According to AM05, a Sb substitutional on Cu in beta-CuCNS (P6_3mc, #186) (site fraction 1/8) has a computed widest DOS gap near the Fermi level EF of 0.713 eV and a computed energy gap between occupied and unoccupied states of 0.713 eV. As measured, undoped CuCNS (P63mc) has a band gap of 3.6 eV.